Computed values

At the r2SCAN level, CsRbAg2SSe [Amm2] (remark: doubtful) shows a mh* (harmonic average over directions) of 1.372 mₑ.

At the PBEsol level, MgHg3STe3 [R3m] shows a computed Eg of 0.0 eV.

At the PBEsol level, ordered NiGe0.5Si0.5 [P4/nmm] (+1.5% biaxial strain in the (001) plane) shows an average in-plane stress (tensile positive) of 3.981 GPa.

According to PBEsol, BaSrCd4O6 [C2/m] has a computed Eg of 0.8 eV.

At the vdW-DF-cx level, germanium tetrafluoride [C2/c] shows an atomic volume of 14 Å^3/atom. Measurements on GeF4 (I-43m) find a volume of 16.50 Å³/atom (diffraction).

At the SG4 level, BaHgGe [P6_3/mmc] (remark: doubtful) shows a density of states within about 0.2 eV of the Fermi energy of 0.184 states/eV per atom.

According to rVV10, Al5NAs2Sb2 [R3m] has an E_f of -0.2 eV per atom.

According to rev-vdW-DF2, HfTiSSe3 [Pm] has an atomic volume of 23 Å^3/atom.

At the r2SCAN level, Fe5Pt3 [I4/mmm] (on the lattice of Fe5Co3) shows a net magnetization of 2.0 μ_B/atom.

According to HSE06, NiFe2Se4 [C2/m] (-2.25% biaxial strain in the (001) plane) (remark: doubtful) has a computed Eg of 0.0 eV.

At the HISS level, Mg4PdHg2 [R-3m] (remark: without LO-TO splitting) shows a highest phonon wavenumber at q = 0 (without LO–TO splitting) of 247 cm^-1.

At the rev-vdW-DF2 level, In7GaSe4S4 [P3m1] shows an electron band mass of 0.11 mₑ.